DFT results

[DFT-r2SCAN] CaC2-type BaO2, [110], [001] shear strain component = +4.5%: calculated energy gap = 2.74 eV
[HSE06@PBE] w-BN [P63mc, No. 186], +2% biaxial strain parallel to (10-10): calculated E_g^dir = 9.668 eV [measured: BN (hexagonal (layered), P63/mmc): smallest direct gap 6.42 eV (film, 300 K, photocurrent excitation spectroscopy)]
[PET-MAD-S 1.6 (machine-learned potential)] silver subfluoride (Ag2F): atomic volume = 14.8 Å³ per atom [measured: volume 14.56 Å³/atom (diffraction)]
[GW (G₀W₀@PBE)] SrAlSiH [P3m1]: calculated energy gap = 0.97 eV [measured: optical gap 0.63 eV (at an unstated temperature, by optical absorption)]